Formula & Symmetry & Case & Theory & Remark & Result & observed \\
\hline
CuCaOSe & Pmmm, No. 47 & - & DFT (LDA) & - & cell volume per atom 17.5 Å3/atom & - \\
LiPdGaF6 & P-31c & - & DFT-r2SCAN & - & cell volume per atom 11.3 Å3/atom & - \\
Zn2SSe & R3m, No. 160 & - & DFT-PBE & - & energy relative to the P3m1 phase 0.38 meV per atom & - \\
Mn2Sr2O5 & Pbam, No. 55 & - & PBE+U & not the ground state & calculated E_gap 0.18 eV & - \\
Al10Cu4Ru & R-3m, No. 166 & +2.4% biaxial strain in the (0001) plane & AM05 & - & N(E) within ~0.4 eV of E_F 0.347 states/eV per atom & - \\
Fe3TeO6 & R3, No. 146 & - & DFT-PBEsol & - & cell volume per atom 10.8 Å3/atom & - \\
Zn2HfSiO6 & R3 & - & DFT-r2SCAN & doubtful: it includes the strain energy of another functional's geometry & ΔH_f -2.61 eV/atom & - \\
MoSi3C4 & Cm, No. 8 & - & GFN1-xTB (tight binding) & doubtful: the average over energy may be far from the value at the Fermi level itself, and can even change the other way & N(E) within ~0.4 eV of E_F 0.207 states/eV per atom & - \\
Zn2SeTe & P3m1, No. 156 & - & DFT (LDA) & - & ΔH_f -0.52 eV/atom & - \\
FeNiO2 & C2/m & +1% uniaxial strain along [010], other dimensions held & RPBE & - & largest atomic spin magnetic moment 3.466 μ_B; strain energy per atom 0.855 meV per atom; stress along the uniaxial loading direction (positive for tension) 2.138 GPa & - \\
PdZnO2 & Pmna, No. 53 & - & DFT-PBE & - & CBM effective mass 0.51 mₑ & - \\
InF3 & Pm-3m, No. 221 & - & DFT-r2SCAN & - & cell volume per atom 17.8 Å3/atom & InF3 (R-3c): volume = 15.19 Å³/atom (diffraction) \\
B20 RuGe & P213, No. 198 & +1.5% biaxial strain in the (001) plane & DFT-PBEsol & - & density 10.11 g/cm^3; ⟨d_NN⟩ 2.454 Å; minimum first-shell distance around Ge 2.454 Å; longest center-to-vertex distance in the Ge coordination polyhedron 3.052 Å; lattice strain perpendicular to the (001) planes -1.639 % & - \\
WTiCo2O8 & Amm2, No. 38 & on the lattice of Co2ZrWO8 & r²SCAN+rVV10 & - & calculated E_gap 0.98 eV & - \\
BiTeCl & - & isolated sheet & DFT-PBE & doubtful & CBM depth below vacuum 3.95 eV & - \\
ZrSn3S8 & - & sheet & DFT (LDA) & - & CBM depth below vacuum 6.20 eV & - \\